Calculated properties

| Crystal | Space group | Case | Theory | Remark | Result | lab value |
|---|---|---|---|---|---|---|
| Ti3Sr2BaO9 | P-3m1 | - | MACE-MPA-0+D3(BJ) (machine-learned potential) | - | G_VRH 112.6 GPa; E_VRH 279.6 GPa; stiffness matrix element C11 335.0 GPa; stiffness matrix element C12 106.2 GPa; stiffness matrix element C13 101.5 GPa; stiffness matrix element C33 335.2 GPa | - |
| TiHfPb2O6 | P4mm | - | SevenNet-l3i5+D3(BJ) (machine-learned potential) | - | formation energy from the elements -2.50 eV per atom | - |
| high tridymite (SiO2) | - | +1.6% uniaxial deformation along [0001] | Vashishta (force field) | without LO-TO splitting | highest phonon wavenumber at q = 0 (without LO–TO splitting) 554 1/cm | unstrained SiO2 (P42/mnm): highest zone-centre phonon = 966.2 cm⁻¹ (Raman) |
| Hf2ZrTiO8 | P2 | - | r²SCAN | doubtful: it includes the strain energy of another functional's geometry | formation energy from the elements -3.70 eV per atom | - |